Calculated properties

[LDA] Pd3GaBiS2 [R-3m, no. 166]: average DOS within approximately ±0.2 eV of the Fermi level = 0.421 states/eV per atom
[GGA-PBEsol] Pb2InNbO6 (PIN) [Amm2, no. 38]: frequency of the lowest Γ-point optical mode (negative values denote imaginary frequencies) = 46.72 cm⁻¹
[GGA-PBE] BaCd2P2 [P-3m1, no. 164], +1.6% biaxial strain in the (0001) plane: frequency of the lowest Γ-point optical mode (negative values denote imaginary frequencies) = 65.81 cm⁻¹
[r²SCAN] ordered In0.5Al1.5O3 [Cm, no. 8], +0.8% biaxial strain in the (010) plane: cell length a = 12.35 Å, b-axis lattice constant = 3.025 Å, cell length c = 5.860 Å, crystal density = 4.541 g/cm³, nearest-neighbor distance averaged over all atoms = 1.821 Å, distance from oxygen to the closest atom in its first coordination shell = 1.746 Å
[GGA-PBE] BiMn2SbO6 [Cm, no. 8]: formation energy per atom = -1.43 eV atom⁻¹
[PET-MAD-S 1.6 (machine-learned potential)] HfTi7Si8 [Pm], -0.8% uniaxial strain along [100]: mean atomic volume = 15.0 Å³ per atom
[GGA-PBE] ScZr3Al12 [P4mm]: average DOS within approximately ±0.4 eV of the Fermi level = 0.289 states/eV per atom
[PBE+D3(BJ)] TaSe2 (tantalum(IV) selenide) [P6_3/mmc, no. 194]: frequency of the lowest Γ-point optical mode (negative values denote imaginary frequencies) = 27.50 cm⁻¹
[GGA-PBE] HfZrNbN3 [Imm2]: average DOS within approximately ±0.2 eV of the Fermi level = 0.330 states/eV per atom
[GGA-PBEsol] Sr3Co2O5Cl2 [I4/mmm, no. 139], +2% biaxial strain in the (001) plane: cell length a = 3.877 Å, cell length c = 23.48 Å, crystal density = 5.003 g/cm³, nearest-neighbor distance averaged over all atoms = 2.247 Å, distance from cobalt to the closest atom in its first coordination shell = 1.808 Å, longest Co bond length in the first coordination shell = 1.951 Å; vs measured: unstrained Sr3Co2O5Cl2 (I4/mmm): a = 3.891, c = 23.875 Å (diffraction)
[PET-OMat-S (machine-learned potential)] La2Co3 [Cmce, no. 64], +2.4% uniaxial strain along [001], other dimensions held: total energy per atom referenced to zero strain = 2.699 meV/atom, applied uniaxial stress (σ > 0 for tension) = 1.881 GPa
[BLYP] E-phase TiNiSi: calculated band-gap energy = 0.00 eV